Calculated properties

Within PBEsol, NiAs-type ScTe in P63/mmc is found to have a bulk elastic modulus of 70 GPa.
Within PET-OMAD-S (machine-learned potential), half-Heusler LiCdN in F-43m, #216 is found to have a bulk elastic modulus of 93 GPa.
Nb2VB6 in R-3m was studied in PET-OMAD-S (machine-learned potential), where its bulk elastic modulus equals 245 GPa.
Within PBEsol, ordered Sc0.5Al0.5N in R3m, #160 (under uniaxial strain of -0.8% in the [1-100] direction) is found to have a bulk elastic modulus of 168 GPa.
Within PBEsol, geikielite (MgTiO3) is found to have a bulk elastic modulus of 175 GPa. As measured, it has a bulk modulus of 161 GPa (single crystal, high-pressure single-crystal X-ray diffraction).
K2Li2TeS in Imma, #74 was studied in LDA, where its bulk elastic modulus equals 27 GPa.
Within PET-OMAD-S (machine-learned potential), B1 InN is found to have a bulk elastic modulus of 172 GPa. When it is measured, the bulk modulus is 170 GPa.
HfSc3N4 in Pm-3m, #221 was studied in PBEsol, where its bulk elastic modulus equals 238 GPa.
Cs2HF in P4/mmm, #123 was studied in LDA, where its bulk elastic modulus equals 22 GPa.
ordered Sn0.25Si0.75 in Fmm2, #42 was studied in PBEsol, where its bulk elastic modulus equals 69 GPa.
CsO in P63/mmc, #194 was studied in PBEsol, where its bulk elastic modulus equals 26 GPa.
Within PBEsol, Cs3RbPd2C4 in Cm, #8 is found to have a bulk elastic modulus of 33 GPa.
SrHgO2 in R-3m was studied in PBEsol, where its bulk elastic modulus equals 62 GPa.
Li2PdIn in F-43m, #216 was studied in PET-OMAD-S (machine-learned potential), where its bulk elastic modulus equals 65 GPa.
rock-salt RbBr was studied in PBEsol, where its bulk elastic modulus equals 14 GPa. In the lab, it shows a bulk modulus of 13.24 GPa (NaCl structure, ultrasonic).
HfSiC2 in P3m1, #156 was studied in rSCAN, where its bulk elastic modulus equals 175 GPa.